| formula | space group | expt. | theory | remark | result |
|---|---|---|---|---|---|
| C7H5NO5 | P-1 | - | DFT-HSE06 | - | theoretical minimum direct energy gap 3.49 eV; theoretical band gap in the presence of spin-orbit coupling 3.47 eV |
| CuCrZrS4 | P2/m, No. 10 | - | DFT-HSE06 | - | theoretical minimum direct energy gap 0.76 eV |
| BaPb3Te4 | Cmmm, No. 65 | - | DFT-HSE06 | - | theoretical minimum direct energy gap 1.49 eV; theoretical band gap in the presence of spin-orbit coupling 0.47 eV; theoretical minimum direct band gap with spin-orbit coupling 0.49 eV |
| EuSe | Pm-3m | - | DFT-HSE06 | - | theoretical minimum direct energy gap 0.71 eV |
| Tl2CdPuSe4 | P2/m, No. 10 | - | DFT-HSE06 | - | theoretical minimum direct energy gap 0.38 eV |
| BaV2O5(SeO3) | Pnma, No. 62 | band gap 2.13 eV (powder, UV-vis diffuse reflectance) | DFT-HSE06 | - | theoretical minimum direct energy gap 3.32 eV; theoretical band gap in the presence of spin-orbit coupling 3.25 eV |
| ordered Cs0.5Rb1.5CuAs | Pm, No. 6 | - | r2SCAN+rVV10 | - | theoretical minimum direct energy gap 1.17 eV |
| SrYAuSe3 | C2/m, No. 12 | - | DFT-HSE06 | - | theoretical minimum direct energy gap 0.58 eV; theoretical band gap in the presence of spin-orbit coupling 0.52 eV; theoretical minimum direct band gap with spin-orbit coupling 0.52 eV |
| C12H12N2S2 | P21, No. 4 | - | DFT-HSE06 | - | theoretical minimum direct energy gap 3.80 eV; theoretical band gap in the presence of spin-orbit coupling 3.72 eV |
| Sr2BiRuO6 | P21/c, No. 14 | - | DFT-HSE06 | - | theoretical minimum direct energy gap 1.37 eV |
| WO3 | P4/nmm | WO3 (P21/c): smallest direct gap 3.5 eV (direct optical gap, photoelectrochemical); WO3 (phase not stated): band gap 2.7 eV (indirect, approximate) | GW (G0W0 from r2SCAN) | - | theoretical minimum direct energy gap 1.72 eV; quasiparticle renormalization factor Z at the VBM 0.72; quasiparticle renormalization factor Z at the CBM 0.79; theoretical band gap in the presence of spin-orbit coupling 1.67 eV; theoretical minimum direct band gap with spin-orbit coupling 1.67 eV |
| Tl3In3CrCl8 | C2/m, No. 12 | - | r2SCAN+U+rVV10 | - | theoretical minimum direct energy gap 1.58 eV; theoretical band gap in the presence of spin-orbit coupling 1.55 eV |
| AuBS2 | C2/c, No. 15 | - | DFT-HSE06 | - | theoretical minimum direct energy gap 2.63 eV; theoretical band gap in the presence of spin-orbit coupling 2.18 eV; theoretical minimum direct band gap with spin-orbit coupling 2.52 eV |
| SrAuF6 | C2/m, No. 12 | - | DFT-HSE06 | - | theoretical minimum direct energy gap 2.31 eV; theoretical band gap in the presence of spin-orbit coupling 2.20 eV |
| NaInSnF6 | P42nm, No. 102 | - | DFT-HSE06 | - | theoretical minimum direct energy gap 4.88 eV; theoretical band gap in the presence of spin-orbit coupling 4.81 eV; theoretical minimum direct band gap with spin-orbit coupling 4.86 eV |
| TbYNBr3 | C2/m, No. 12 | - | r2SCAN+rVV10 | 4f levels left out | theoretical minimum direct energy gap 2.54 eV |
| InGeO3 | P-31m | - | DFT-HSE06 | - | theoretical minimum direct energy gap 3.03 eV; theoretical band gap in the presence of spin-orbit coupling 2.74 eV |
| KMnSb | P4/nmm, No. 129 | - | r2SCAN+rVV10 | - | theoretical minimum direct energy gap 1.24 eV; theoretical band gap in the presence of spin-orbit coupling 1.14 eV |
| Nd2MoN4 | Fddd, No. 70 | - | DFT-HSE06 | 4f levels left out | theoretical minimum direct energy gap 2.08 eV |
| Fr2NaScCl6 | Fm-3m | - | DFT-HSE06 | - | theoretical minimum direct energy gap 5.56 eV; theoretical band gap in the presence of spin-orbit coupling 5.53 eV; theoretical minimum direct band gap with spin-orbit coupling 5.53 eV |
| C32H32N2O4Zn | C2 | - | DFT-HSE06 | - | theoretical minimum direct energy gap 2.97 eV; theoretical band gap in the presence of spin-orbit coupling 2.92 eV |
| C12H20Cl2CuN4O12 | P-1, No. 2 | - | r2SCAN+rVV10 | - | theoretical minimum direct energy gap 2.07 eV |
| Cm2H4Te | R-3m | - | DFT-HSE06 | - | theoretical minimum direct energy gap 2.56 eV; theoretical band gap in the presence of spin-orbit coupling 1.93 eV |
| AgBrCl2 | R-3m, No. 166 | - | DFT-HSE06 | - | theoretical minimum direct energy gap 1.68 eV; theoretical band gap in the presence of spin-orbit coupling 1.63 eV |